1. Cu₄P₂O₉ (Pnma), fixed Ni₄P₂O₉ cell: DFT-PBEsol magnetic moment 0.1 μB per atom
2. Mg₂ZnAs₂ (Ibam), +3% strain along the [001] axis, no transverse cell relaxation: DFT (r2SCAN) mean distance to the nearest neighbour 2.598 Å, shortest distance from As to its first shell of neighbours 2.547 Å, longest distance from As to its first shell of neighbours 2.943 Å
3. FeV₂TeS₅ (Cm), fixed FeNb₂TeS₅ cell: r²SCAN+rVV10 (remark: doubtful) mean distance to the nearest neighbour 2.344 Å, mean distance from the V site to its 7 nearest neighbours 2.484 Å
4. USSe (Pnma), +0.5% strain applied along the [100] axis: DFT (r2SCAN) magnetic moment 0.7 μB per atom; vs experiment: unstrained USSe (Pnma): saturation moment per atom = 0.5 μB (magnetisation)
5. Mn₂CAs₂O₂ (C2/m): rev-vdW-DF2 density of states within about 0.4 eV of the Fermi level 0.271 states/eV per atom, largest spin moment on one atom 4.083 μB
6. In2Se (C2/m), -1.2% biaxial strain in the (100) plane: WC density of states within about 0.2 eV of the Fermi level 0.200 states/eV per atom
7. Li₂MnBr₅ (Cm): DFT-PBEsol (remark: doubtful) hole mass (harmonic mean over directions) 1.808 m_e
8. Sr₂CoN₂O₈ (C2/m), pressurized to 2 GPa: DFT-PBEsol magnetic moment 0.1 μB per atom